compound	symmetry	system	theory	cell volume per atom [Å³ per atom]	expt.
Pd$_3$AuInSn	P3m1	-	LAK	18.5	-
TaTi$_3$Si$_4$	Pmmm	-	MACE-MPA-0 (machine-learned potential)	14.8	-
YScInN$_3$	P3m1	-	PBEsol	12.6	-
Hf$_3$P$_2$S$_3$	P$\bar{6}$2m	-3% (0001) biaxial strain	PET-MAD-S 1.6 (machine-learned potential)	18.4	-
SrV2Al2O7	P1	-	PBE+U	14.3	-
ordered Hf$_{0.5}$Zr$_{0.5}$NbO$_4$	P2/m	uniaxial strain ε = -1.6% along [001]	PET-OMat-S (machine-learned potential)	10.8	-
CdMnSSe	R3m	-	PBEsol	19.3	-
sodium ferrite	C2/m	+2% (001) biaxial strain	AM05	10.8	unstrained NaFeO2 (Pna21): volume 13.60 Å³/atom (diffraction)
ordered Zr$_{0.25}$Ti$_{0.75}$O$_2$	Pmmm	-	r²SCAN	11.1	-
CaAgGaSb2	P3m1	-1% biaxial strain in the (0001) plane	PBEsol	25.8	-
scandium tantalate	P2$_1$	+3% (100) biaxial strain	SevenNet-0 (machine-learned potential)	11.6	-
Eu$_2$Mo$_3$Si$_4$	P2$_1$/c	-	PBE+U	17.7	-
BaTiS$_2$H$_2$	Pmm2	-	PET-OMat-S (machine-learned potential)	15.6	-
cupric oxide	P4$_2$/mmc	at 6 GPa	PBE	10.8	CuO (C2/c) at ambient pressure: volume 10.13 Å³/atom (diffraction)
PbSi$_7$	I$\bar{4}$2m	-	r2SCAN+rVV10	22.0	-
ordered Hf$_{0.5}$Ti$_{0.5}$GeO$_4$	Immm	-	PET-OMAD-S (machine-learned potential)	10.4	-
K$_2$Pb$_2$Se$_5$	C2/c	-	PET-OMat-S (machine-learned potential)	31.5	-
wurtzite GaN	P63mc	at 12 GPa	PBEsol	10.7	GaN (P63mc) at ambient pressure: volume 11.52 Å³/atom (diffraction)
Mg3ZnO4	Pm-3m	-3% uniaxial strain along [111]	rigid-ion Morse (force field)	9.3	-
Mo$_3$TlTe$_3$	P6$_3$/m	uniaxial strain ε = -1.6% along [0001]	PBEsol	25.0	unstrained Mo3TlTe3 (P63/m): volume 25.20 Å³/atom (diffraction)
Mo$_2$Ru$_3$	P$\bar{3}$m1	-	r²SCAN	14.5	-
W$_5$Ge$_3$	P6$_3$/mcm	+0.5% (10$\bar{1}$0) biaxial strain	SevenNet-0 (machine-learned potential)	15.7	-
ordered Ta$_{0.5}$Nb$_{0.5}$C	Cm	-	PBE	11.2	-
SrAl$_4$	I4/mmm	+0.8% (100) biaxial strain	PBEsol	22.0	-
ruthenium monosilicide	P6$_3$/mmc	-	PBE	14.3	-
K2FI	P4/mmm	at 1 GPa	PBEsol	25.9	-
In$_5$Al$_2$SbAs$_6$	Imm2	-	PBEsol	27.4	-
TiMo	Cmmm	-	PBE	15.9	-
B2 ScAg	-	-	PET-MAD-S 1.6 (machine-learned potential)	20.0	volume 19.86 Å³/atom (diffraction)
CdHgZnTe3	Imm2	+3% biaxial strain in the (001) plane	Stillinger-Weber (force field)	32.7	-
TiMoN	I-4m2	-0.8% biaxial strain in the (001) plane	PET-OMat-S (machine-learned potential)	12.3	-
ScGaO$_3$	R32	R32 configuration, 75% heteroatomic pairs	MACE-MPA-0 (machine-learned potential)	11.0	-